Computed values

compound & symmetry & system & theory & result & experiment \\
\hline
NiZrN2 & Cmcm, No. 63 & - & r2SCAN & volume 10.9 Å³ per atom & - \\
CaZrO & P3m1, No. 156 & - & r2SCAN & density 4.76 g/cm³; energy above competing phases 27 meV/atom; cohesive energy 5.66 eV/atom; states at Fermi level 0.25 per eV per atom & - \\
Zn3BN3 & P63/m, No. 176 & - & r2SCAN & formation energy -0.37 eV per atom & - \\
Hg5GaP2O & Pca21, No. 29 & - & r2SCAN+rVV10 & density 9.87 g/cm³; energy above competing phases 113 meV/atom; cohesive energy 2.22 eV/atom; states at Fermi level 0.14 per eV per atom & - \\
ScNiCuGa & F-43m, No. 216 & - & a learned potential, at 300 K with vibrations, on a structure that the potential relaxed and DFT didn't & volume at 300 K with vibrations by a learned potential 14.27 Å³ per atom & - \\
HfNbSi2 & I4/mmm, No. 139 & - & r2SCAN & net magnetic moment 0.00 μB per atom & - \\
NbMo2O6 & Pc & - & r2SCAN+U & bulk modulus 222 GPa & - \\
CoMn2S3 & P-4m2 & - & r2SCAN+rVV10 & density 3.71 g/cm³; energy above competing phases 13 meV/atom; cohesive energy 4.41 eV/atom & - \\
Ag2CdGeO4 & I-4, No. 82 & - & r2SCAN & density 6.41 g/cm³; energy above competing phases 54 meV/atom; cohesive energy 3.79 eV/atom & - \\
Ca3Ge3V2O12 & Ia-3d & - & r2SCAN & density 4.48 g/cm³; energy above competing phases -40 meV/atom; cohesive energy 5.68 eV/atom & - \\
MgAl2Se4 & Pnma & - & r2SCAN & volume 22.6 Å³ per atom & - \\
CoGaTaS5 & P3m1, No. 156 & - & HSE06+D3 & density 5.60 g/cm³ & - \\
CuPd2F6 & Pbca & - & r2SCAN+rVV10 & largest atomic moment 1.36 μB; magnetisation 0.00 T; lead of parallel spins over the best other order -68 meV per magnetic atom & - \\
Cu2SnO5 & P63/mmc & - & r2SCAN+rVV10 & theoretical least direct gap 0.89 eV & - \\
GeTaO4 & Fmm2, No. 42 & - & r2SCAN & volume 12.5 Å³ per atom & - \\
Li3SrCuTe3 & R3m & - & r2SCAN+rVV10 & density 4.63 g/cm³; energy above competing phases 41 meV/atom; cohesive energy 3.45 eV/atom & - \\
AuTaO4 & P21/m & - & r2SCAN & volume 12.8 Å³ per atom & - \\
Cs2HgS & Fm-3m, No. 225 & - & r2SCAN+rVV10 & shear modulus 9 GPa; Young's modulus 24 GPa & - \\
CsMnAs & P4/nmm, No. 129 & - & r2SCAN+rVV10 & shear modulus 19 GPa; Young's modulus 46 GPa & - \\
Mn4Ni3Al & Imm2 & (011) surface & r2SCAN & surface energy 1.93 J/m² & - \\
Mn3Co & Immm & - & r2SCAN & formation energy -0.12 eV per atom & - \\
GaC & P-1 & - & r2SCAN+rVV10 & volume 13.9 Å³ per atom & - \\
K8SrCaW4ReO20(AsO4) & P1 & - & HSE06 & volume 17.0 Å³ per atom & - \\
CO2 & I-42d, No. 122 & - & optB86b-vdW & volume 7.6 Å³ per atom & CO2 (Pa-3): volume 14.82 Å³/atom (150 K, diffraction) \\
Bi2ZrO5 & P-4, No. 81 & - & r2SCAN+rVV10 & theoretical least direct gap 2.05 eV & - \\
Rb10MnGa3Al6O20(OH)4 & P1, No. 1 & - & r2SCAN+rVV10 & volume 14.8 Å³ per atom & - \\
CuHf6O13 & P-1, No. 2 & - & r2SCAN & largest atomic moment 0.64 μB; magnetisation 0.00 T; lead of parallel spins over the best other order -52.5 meV per magnetic atom & - \\
(CH3Cl)2(Cl2) & P21/c, No. 14 & - & HSE06 & theoretical band gap 4.39 eV & - \\
HfTi2O5 & P63/mmc & - & r2SCAN+U & volume 12.3 Å³ per atom & - \\
Cs3FeI5F & Pc, No. 7 & - & r2SCAN+U & net magnetic moment 0.00 μB per atom & - \\
ScW2Ge & P-1, No. 2 & - & r2SCAN & theoretical band gap 0.00 eV & - \\
Fe2O3 & Cmc21, No. 36 & - & HSE06 & mean altermagnetic splitting in HSE06 0.030 eV & - \\